Computed values

crystal; symmetry; functional; remark; result; lab value
K2 Na1 Nb1 O4; No. 82; r²SCAN; doubtful: it includes the strain energy of another functional's geometry; E_f -2.41 eV per atom; -
Ni₂SiO₄ spinel; -; RS-DDH; -; "calculated largest eigenvalue gap in the neighborhood of the Fermi level 4.275 eV; calculated occupied-unoccupied gap 4.275 eV; highest spin moment of any atom 1.720 μ_B"; Ni2SiO4 (Pnma): ordered moment 2.08 μB (for Ni, the larger of two sites' moments, at 2 K, by neutron diffraction, on a powder)